crystal, space group, case, theory, remark, result, lab value
NbCoGe, No. 62, "(001) face, slab thickness = 10.6 Å", PBEsol, -, density of states within about 0.2 eV of the Fermi energy 0.981 states/eV per atom, -
Zr4Zn3Al, No. 123, "(110) face, slab thickness = 6.5 Å", LDA, -, WF 4.06 eV, -
KLi2Sb, No. 59, -, r2SCAN+rVV10, -, CBM effective mass 0.30 m0, -
ZrV2Ga4, No. 139, -, HSE06, -, density of states within about 0.4 eV of the Fermi energy 0.315 states/eV per atom; Voigt–Reuss–Hill shear modulus 96.13 GPa; Young's modulus (Voigt–Reuss–Hill average) 236.9 GPa; elastic stiffness coefficient c11 264.4 GPa; elastic stiffness coefficient c12 129.2 GPa; elastic stiffness coefficient c13 64.17 GPa, -
WMnFeAl, No. 216, "(110) face, slab thickness = 8.2 Å", PBEsol, -, magnetization M 0.44 μ_B/atom, -
Cs2ZrCl4Br2, C2/m, -, LDA, -, CBM effective mass 2.21 m0, -
Ge5SSe3Te, No. 160, "(11-20) face, slab thickness = 7.9 Å", HISS, -, calculated direct band gap 1.596 eV, -
HfNbNi2Si4, No. 99, -, HSE06, doubtful, average volume per atom 14.2 Å³ per atom, -
rock-salt NaBr, Fm-3m, -, rev-vdW-DF2, -, average volume per atom 26.1 Å³ per atom, "volume = 26.65 Å³/atom (305 K, diffraction)"
MgSnZn2O4, No. 8, "(010) face, slab thickness = 8.4 Å", r²SCAN, -, CBM depth below vacuum 2.86 eV, -
Nb2WMo4, No. 160, "substitutional Ta on the Nb site (Ta_Nb) (site 1 of 2), 1 of 8 replaced", AM05, -, density of states within about 0.4 eV of the Fermi energy 0.509 states/eV per atom, -
ordered Mg0.5Hg0.5S, No. 166, "(11-20) face, slab thickness = 3.9 Å", TASK, -, calculated direct band gap 3.883 eV, -
YSc4AlN6, No. 47, -, N12, -, calculated energy of the lowest unoccupied state relative to the highest occupied state 0.044 eV, -
ζ′-Au5Sn, -, "substitutional Li on the Au site (Li_Au) (next to 10 Au and 2 Sn), 1 of 20 replaced", PET-OMAD-S (machine-learned potential), -, substitution energy -1.25 eV, -
La2Pt4AlGe3, No. 115, "neutral Pt vacancy defect (Vac_Pt) (site 2 of 3), 30-atom supercell, elemental reference states", r²SCAN, doubtful: the cell may not be fully relaxed, E_form 1.40 eV, -
ScGaAlN3, No. 186, "neutral Al vacancy defect (Vac_Al), 36-atom supercell, elemental reference states", r2SCAN+D3(BJ), -, E_form 7.95 eV, -
Ti3VO6, No. 146, -, OFR2, -, density of states within about 0.4 eV of the Fermi energy 0.432 states/eV per atom; spin polarization around the Fermi energy -38.16 %; largest local spin magnetic moment μ_spin 1.969 Bohr magnetons, -
Ca2Au2Al, No. 15, "(100) face, slab thickness = 4.9 Å", PBEsol, doubtful, density of states within about 0.2 eV of the Fermi energy 0.647 states/eV per atom, -
Ni2CuAl5, R3m, "(11-20) surface, 6.9 Å film", HSE03, -, calculated energy gap 0.00 eV, -
CsIF, No. 139, -, PBEsol, -, average volume per atom 33.2 Å³ per atom, -
CaNi2Ga2, No. 129, "(100) face, slab thickness = 6.2 Å", HSE06, doubtful: it includes the strain energy of another functional's geometry, γ_surf 1.14 J/m^2, -
Y2Zn6Ge3, No. 157, "neutral Ge self-interstitial (Ge_i), 33 atoms per supercell", HSE06, -, density of states within about 0.4 eV of the Fermi energy 0.177 states/eV per atom, -
CaMg2CdTe3Se, Immm, -, HSE06, -, calculated energy gap 0.99 eV, -
Sc2GeSe4, No. 160, -, rVV10, -, density of states within about 0.4 eV of the Fermi energy 0.189 states/eV per atom, -